First-principles data

| Crystal | Space group | System | Theory | Remark | Result | measured |
|---|---|---|---|---|---|---|
| Pd11Mn | Immm | spins ferromagnetic | mBEEF | doubtful: it includes the strain energy of another functional's geometry | formation energy from the elements -0.15 eV/atom | - |
| AlPdZrLi | F-43m | - | PBEsol+DMFT | - | calculated electronic band gap 0.74 eV | - |
| C20H16Br4InS8Se8 | P-1 | at 2 GPa | rVV10 | - | average volume per atom 14.5 A^3/atom | - |
| InAg2RhLa4 | R-3m | - | PET-OMAD-S (machine-learned potential) | - | frequency of the lowest Γ-point optical mode (negative values denote imaginary frequencies) 39.41 1/cm | - |
| Cu4As6N12O | I-43m | at 12 GPa | MS1 | - | magnetization M 0.17 Bohr magnetons per atom | - |
| ZnSnSi2O6 | R3 | on the lattice of SnZnGe2O6 | rev-vdW-DF2 | - | threshold energy for strong absorption (10 per micrometer) 3.273 eV; 589 nm reflectivity 13.45 %; refractive index n (λ = 589 nm) 2.159; extinction coefficient κ (λ = 589 nm) 0.000; refractive index n (λ = 193 nm) 1.807; extinction coefficient κ (λ = 193 nm) 0.765 | - |
| Sn2SeTe | - | two-dimensional crystal, +2% biaxial strain in its plane | HSE12s | - | E_vac − E_VBM 4.76 eV | - |
| Ru5AgCo4 | P4/mmm | +2% uniaxial strain along [100], other dimensions held | SevenNet-0 (machine-learned potential) | - | energy difference ΔE with respect to the unstrained lattice 4.165 meV atom⁻¹; uniaxial stress (tension positive) 5.091 GPa | - |
| FeGa3 | P42/mnm | +6.75% shear strain between [100] and [001] | PET-OMat-S (machine-learned potential) | - | energy difference ΔE with respect to the unstrained lattice 18.42 meV atom⁻¹; shear stress 5.390 GPa | - |
| YLaO3 | Imma | -1% biaxial strain in the (100) plane | PET-OMat-S (machine-learned potential) | - | average volume per atom 15.5 A^3/atom | - |
| hexagonal ZnS | - | - | DFT-PBEsol | - | B0 79 GPa | bulk modulus 76 GPa (single crystal) |
| A-Gd2O3 | - | +0.5% biaxial strain in the (10-10) plane | MACE-MPA-0 (machine-learned potential) | - | energy difference ΔE with respect to the unstrained lattice 0.203 meV atom⁻¹; average in-plane stress (σxx + σyy)/2 (tensile > 0) 0.460 GPa | - |